Calculated properties

| formula | space group | system | experimental value | functional | remark | result |
|---|---|---|---|---|---|---|
| V2CrB6 | P6/mmm | - | - | MACE-MPA-0 (machine-learned potential) | - | E_f -0.63 eV atom⁻¹ |
| bixbyite diindium trioxide | - | (111) biaxial strain, ε = -0.75% | unstrained In2O3 (Ia-3): volume = 12.94 Å³/atom (diffraction) | SevenNet-l3i5 (machine-learned potential) | - | V/N 13.6 A^3/atom |
| UAsTe | I4/mmm | - | - | hybrid DFT (HSE06) | doubtful: it includes the strain energy of another functional's geometry | E_f -1.08 eV atom⁻¹ |
| barium ruthenium trioxide | No. 186 | (10-10) biaxial strain, ε = +3% | - | SOGGA | - | mean density of states in a window of roughly ±0.2 eV centred on EF 0.655 states/eV per atom |
| SrNi2P2 | I4/mmm | - | - | SevenNet-l3i5 (machine-learned potential) | without LO-TO splitting | maximum zone-center phonon frequency (no LO-TO splitting) 328 cm⁻¹ |
| Sn2CdZnSe4 | I-42m | - | - | revM06 | - | V/N 31.5 A^3/atom |
| LaZn2In | No. 225 | - | - | PET-OMat-S (machine-learned potential) | - | elastic Debye temperature θD 214.2 K |
| ZrTiSe4 | No. 10 | - | - | rev-vdW-DF2 | - | mean density of states in a window of roughly ±0.2 eV centred on EF 0.226 states/eV per atom |
| Ti4AlSiC2 | P-6m2 | - | - | DFT (r2SCAN) | - | V/N 13.4 A^3/atom |
| MgH12TeO9 | R3 | - | - | DFT (LDA) | doubtful: it includes the strain energy of another functional's geometry | E_f -1.48 eV atom⁻¹ |
| Cd3Pb2Se3TeS | Cm | - | - | hybrid DFT (HSE06) | - | density 5.704 g cm⁻³; mean nearest-neighbour (NN) spacing 2.669 angstrom; lattice constant a 25.75 angstrom; unit cell dimension b 4.338 angstrom; unit cell dimension c 6.090 angstrom; angle between the a and c axes of the conventional cell 100.6 degrees |
| ruthenium diselenide | No. 164 | - | - | optB88-vdW | - | mean density of states in a window of roughly ±0.2 eV centred on EF 1.401 states/eV per atom; avg. Fermi velocity vF 2.481 10⁵ m/s; arithmetic mean of the Voigt and Reuss shear moduli 19.95 GPa; Young's modulus (Voigt–Reuss–Hill average) 53.63 GPa; total energy with respect to the pyrite-type structure 244.3 meV atom⁻¹; νH 0.344 |
| wurtzite zinc polonide | - | - | ZnPo (F-43m): volume = 31.39 Å³/atom (diffraction) | hybrid DFT (HSE06) | - | V/N 32.1 A^3/atom |
| TiPt3Cu2 | No. 65 | - | - | PET-OMAD-S (machine-learned potential) | - | V/N 13.7 A^3/atom |
| Mn2Ru4SiGe | No. 123 | constrained to the Mn2Co4SiGe lattice | - | DFT-PBEsol | - | bulk modulus B0 490 GPa |
| Cd4S2SeTe | No. 160 | - | - | PET-OMat-S (machine-learned potential) | - | V/N 23.4 A^3/atom |